crystal & space group & case & functional & remark & result & measured \\
\hline
A15 Mo$_3$Ge & - & - & rSCAN & - & density of states within about 0.4 eV of the Fermi level 0.482 states/eV per atom & - \\
Ga3AlInBi3Sb2 & P1 & - & r²SCAN & - & volume 32.0 Å³ per atom & - \\
La$_2$Pd$_2$PBiO$_2$ & P4mm, tetragonal & - & PBEsol & - & elastic constant C33 78.17 GPa; elastic constant C44 34.62 GPa; Poisson's ratio (Hill average) 0.317; longitudinal speed of sound in a polycrystal 3.880 km/s; transverse speed of sound in a polycrystal 2.007 km/s; elastic Debye temperature 250.3 K & - \\
MoCo$_2$B$_4$ & Immm, orthorhombic & - & r2SCAN+rVV10 & - & theoretical band gap 0.00 eV & - \\
K2CuIrH6 & P-3m1 & - & r2SCAN-L & - & theoretical band gap 1.86 eV & - \\
CaMnRhP$_2$ & I$\bar{4}$m2, tetragonal & uniaxial strain ε = +0.5% along [100] & MACE-MPA-0 (machine-learned potential) & - & energy relative to the unstrained cell 0.226 meV/atom; uniaxial stress, positive in tension 0.920 GPa & - \\
cubic inverse perovskite Sr$_3$GeO & - & - & r²SCAN & - & highest zone-centre vibration of the computed cell 362.8 cm⁻¹ & - \\
RbLaS2 & R3m & - & r²SCAN & - & density 3.857 g/cm³; mean distance to the nearest neighbour 3.031 Å; lattice constant a 4.286 Å; lattice constant c 23.43 Å; mean distance from the Rb site to its 6 nearest neighbours 3.418 Å & - \\
Pb5S3Se2 & R-3m & -4.5% uniaxial strain along [0001], other dimensions held & BEEF-vdW & - & energy relative to the unstrained cell 13.86 meV/atom; uniaxial stress, positive in tension -3.400 GPa & - \\
3R-silver indium oxide & - & uniaxial strain ε = +2.4% along [1$\bar{1}$00] & PET-OMat-S (machine-learned potential) & without LO-TO splitting & highest zone-center phonon frequency 558 cm⁻¹ & unstrained AgInO2 (3-layer polytype, R-3m): highest zone-centre phonon = 614 cm⁻¹ (powder, Raman) \\
EuBi$_2$O$_4$I & P4/mmm, tetragonal & - & PBEsol & - & density of states within about 0.2 eV of the Fermi level 0.719 states/eV per atom; spin polarisation near the Fermi level 99.99 %; largest spin moment on one atom 6.076 μB & - \\
Ag$_3$NbS$_2$TeSe & Cm, monoclinic & +2% (001) biaxial strain, out-of-plane dimension fixed & PBEsol & without LO-TO splitting & highest zone-center phonon frequency 389 cm⁻¹ & - \\
Rb$_2$AuCuSe$_2$ & C2/m, monoclinic & - & optB88-vdW & - & formation energy -0.76 eV per atom & - \\
cubic zirconium(IV) oxide & Fm$\bar{3}$m, cubic & - & r2SCAN+D3(BJ)-ATM & - & highest zone-centre vibration of the computed cell 695.2 cm⁻¹ & - \\
CsSr$_2$O$_6$I & R3, rhombohedral & - & r²SCAN & - & elastic constant C44 20.20 GPa; Poisson's ratio (Hill average) 0.345; longitudinal speed of sound in a polycrystal 4.353 km/s; transverse speed of sound in a polycrystal 2.116 km/s; elastic Debye temperature 270.0 K & - \\
Ag$_6$As$_2$O$_6$SeS & R3, rhombohedral & - & r2SCAN+D3(BJ) & doubtful & static dielectric constant 12.4 & - \\
Na$_2$H$_2$ClF$_3$ & Pm, monoclinic & (001) in-plane biaxial strain of +4.5% & r²SCAN & - & volume 14.7 Å³ per atom & - \\
CsK$_2$InCl$_6$ & R3, rhombohedral & - & PET-MAD-S 1.6+D3(BJ) (machine-learned potential) & without LO-TO splitting & highest zone-center phonon frequency 271 cm⁻¹ & - \\
Mg$_2$SnPbPAs$_3$ & P1, triclinic & - & WC & - & theoretical band gap 0.22 eV & - \\
Sr$_2$Ag$_2$Al & Immm, orthorhombic & - & r²SCAN & - & volume 27.2 Å³ per atom & - \\
Sc$_3$AsS$_2$Se$_4$ & Cm, monoclinic & - & LDA & - & volume 21.3 Å³ per atom & - \\
NbFe$_4$Pd & F$\bar{4}$3m, cubic & - & r²SCAN & - & formation energy -0.07 eV per atom & - \\
Nb2TiMo & F-43m & - & PBEsol & - & theoretical band gap 0.00 eV & - \\
CsK$_2$Cl$_3$ & P$\bar{3}$m1, trigonal & - & r²SCAN & - & formation energy -2.21 eV per atom & - \\
CoPt$_2$Ni & C2/m, monoclinic & - & r²SCAN & - & net magnetic moment 0.83 μB per atom & - \\
V$_3$SnN & Pm$\bar{3}$m, cubic & - & PBEsol & - & bulk modulus 218 GPa & - \\
Li3PSe4 & Pmn21 & at 6 GPa & r²SCAN & - & lattice constant a 7.684 Å & - \\
BiAsS & C2/m & at 1 GPa & HSE06+D3(BJ) & without LO-TO splitting & highest zone-center phonon frequency 228 cm⁻¹ & - \\
CaMgAgLa & F$\bar{4}$3m, cubic & - & SOGGA & - & volume 27.1 Å³ per atom & - \\
chalcopyrite magnesium silicon arsenide & - & (100) in-plane biaxial strain of +1.6% & PBEsol & - & lowest optical phonon at the zone centre (negative if imaginary) 71.42 cm⁻¹; mean lattice thermal conductivity at 300 K 12.80 W/(m K); lattice thermal conductivity across the c axis at 300 K 12.83 W/(m K); lattice thermal conductivity along the c axis at 300 K 12.76 W/(m K); mean lattice thermal conductivity at 300 K with a single isotope of each element 12.93 W/(m K) & - \\
CsMgAuSe$_2$ & Cmme, orthorhombic & - & PBEsol & - & formation energy -0.95 eV per atom & - \\
B2 MnPd & Pm$\bar{3}$m, cubic & (110) in-plane biaxial strain of -2% & PBEsol & not the ground state & lowest optical phonon at the zone centre (negative if imaginary) 202.6 cm⁻¹ & - \\